Computed values

| Compound | Symmetry | Case | Functional | Remark | Result | lab value |
|---|---|---|---|---|---|---|
| bcc Au | - | Rh_Au center, 1 in 32 | r2SCAN | - | substitution energy 0.6 eV | - |
| cubic CaAlF₆ | Fm-3m, no. 225 | - | SevenNet-0 (machine-learned potential) | - | V/N 17 A^3/atom | - |
| (001) monoclinic VB₃ surface | C2/m, no. 12 | 11.0 Å film | BLYP | doubtful: it includes the strain energy of another functional's geometry | E_surf 2.7 J/m2 | - |
| cubic PdF₂ | Pa-3, no. 205 | Al_Pd center, 1 in 8 | r2SCAN | - | density of electronic states g(E) within roughly 0.4 eV on either side of the Fermi level 0.745 states/eV per atom | - |
| CaZrP2 | R3m | - | optB86b-vdW | - | density of electronic states g(E) within roughly 0.2 eV on either side of the Fermi level 0.201 states/eV per atom; Fermi-surface average of v_F 4.737 10⁵ m/s | - |
| (101) tetragonal Nb₂Co₂In surface | P4/mbm, no. 127 | 8.4 Å film | r2SCAN | - | E_surf 2.2 J/m2 | - |
| monoclinic Ge₂Sb₂SeTe₄ | Cm, no. 8 | Cd_Sb center (next to 2 Se and 4 Te), 1 in 8 | r2SCAN | - | substitution energy -0.6 eV | - |
| orthorhombic Nb₂WSi₆ | C222, no. 21 | - | WC | - | density of electronic states g(E) within roughly 0.4 eV on either side of the Fermi level 0.305 states/eV per atom | - |
| wolframite-type NiMoO₄ | P2/c, no. 13 | Cr_Ni center, 1 in 4 | HISS | not the ground state | calculated maximum bandgap in the neighbourhood of the Fermi energy 2.687 eV; calculated energy gap between occupied and unoccupied states 0.000 eV; net spin magnetic moment per cell 8 μ_B; largest local magnetic moment (spin contribution) 2.576 μ_B | undoped NiMoO4 (P2/c): band gap 1.7 eV (polycrystal, 295 K, optical reflectance edge) |
| orthorhombic MgZnTe₂ | Pmn2₁, no. 31 | - | vdW-DF3-opt1 | doubtful: it includes the strain energy of another functional's geometry | E_form -0.6 eV per atom | - |
| CuTa2O6 | Immm | Al substituting for Cu (site 2 of 2), 1 in 4 | HSE06 | - | calculated energy gap between occupied and unoccupied states 0.227 eV; net spin magnetic moment per cell 2 μ_B; largest local magnetic moment (spin contribution) 0.757 μ_B | - |
| Hf2TaS5Te | P3m1 | Nb substituting for Hf (6-fold site), 1 in 8 | SCAN+rVV10 | - | density of electronic states g(E) within roughly 0.4 eV on either side of the Fermi level 0.396 states/eV per atom | - |
| IrAgBi2O8 | P2/m | Se substituting for Bi, 1 in 4 | HSE06 | doubtful: it includes the strain energy of another functional's geometry | substitution energy 2.1 eV | - |
| (010) monoclinic Hf₂NiGeSi surface | C2/m, no. 12 | 3.9 Å film | r2SCAN+rVV10 | - | E_vac − E_F 4.5 eV | - |
| (001) triclinic SrPS₄ surface | P-1, no. 2 | 14.9 Å film | HSE12 | doubtful: it includes the strain energy of another functional's geometry | E_surf 0.2 J/m2 | - |
| monoclinic InGaAl₄P₂Sb₄ | Cm, no. 8 | - | optB86b-vdW | - | calculated band-gap energy 0.7 eV | - |
| monoclinic Pt₄S₂Se₃Te₃ | Pm, no. 6 | - | HSE06 | - | density of electronic states g(E) within roughly 0.4 eV on either side of the Fermi level 0.201 states/eV per atom | - |
| hexagonal Fe₃Sn | P6₃/mmc, no. 194 | - | HSE06 | - | density of electronic states g(E) within roughly 0.4 eV on either side of the Fermi level 0.336 states/eV per atom; spin polarisation in the vicinity of the Fermi level -33.14 %; largest local magnetic moment (spin contribution) 3.093 μ_B | ordered moment 2.2 μB (for Fe, saturation magnetisation) |
| tetragonal MgSc₄Ag | P4/mmm, no. 123 | - | PET-OMat-S (machine-learned potential) | - | E_form -0.1 eV per atom | - |
| orthorhombic W₃Mo₅N₄ | Pmm2, no. 25 | neutral V_W center (site 1 of 3), 24-atom cell, from the pure elements | AM05 | doubtful: it includes the strain energy of another functional's geometry | formation energy 1.2 eV | - |
| rhombohedral In₂TeS | R3m, no. 160 | 2D form, 3 layers | r2SCAN+D3(BJ) | - | calculated min. direct gap 0.598 eV | - |
| hexagonal KCuTe | P-6m2, no. 187 | - | PBEsol | - | elastic tensor component C13 9.69 GPa; elastic tensor component C33 38.84 GPa; elastic tensor component C44 12.37 GPa; polycrystalline Poisson's ratio ν (Hill average) 0.249; polycrystalline longitudinal sound velocity 3.640 km s⁻¹; transverse elastic wave velocity in the polycrystal 2.103 km s⁻¹ | - |
| Hf3Ga3AlTl5 | F222 | - | LDA | doubtful: it includes the strain energy of another functional's geometry | E_mix (ref. HfGaAl₂ and HfGaTl₂, both I4/mmm) 7.382 meV atom⁻¹ | - |
| (110) monoclinic Mg₂TaN₃ surface | C2/c, no. 15 | 14.9 Å film | HSEsol | - | calculated min. direct gap 2.972 eV | - |